First-principles data

Formula  Symmetry  Case  Functional  Remark  Result  experimental value
cubic cesium auride  Pm-3m, cubic  -  HSE  -  calculated smallest direct gap 1.268 eV  -
LuTaO4  P-4m2  -  GGA-PBEsol  without LO-TO splitting  maximum zone-center phonon frequency (no LO-TO splitting) 675 cm-1  -
WC-type MoN  P-6m2  +1.6% biaxial strain in the (0001) plane  r²SCAN  -  volume 10.3 Å³ per atom  unstrained MoN (P63mc): volume = 10.01 Å³/atom (diffraction)
Pb2SnTiO6  Imm2  -  PBEsol+U  -  calculated Eg 2.43 eV  -
tetragonal LaMn9P4  I4/mcm, tetragonal  -  GGA-PBE  -  lattice parameter a 7.651 Å; unit-cell parameter c 11.73 Å  -
Mg3Sb2  P-3m1  -  r²SCANh  -  calculated Eg 0.95 eV  band gap = 0.82 eV (0 K)
orthorhombic AuCuSnBi  Pmm2, orthorhombic  -  PET-OMat-S (machine-learned potential)  -  volume 23.0 Å³ per atom  -
trigonal MnNiSe2  P-3m1, trigonal  on the lattice of FeNiSe2  GGA-PBEsol  -  average nearest-neighbor distance ⟨dNN⟩ 2.427 Å; average nearest-neighbor distance at the 8-coordinate Mn site 2.484 Å  -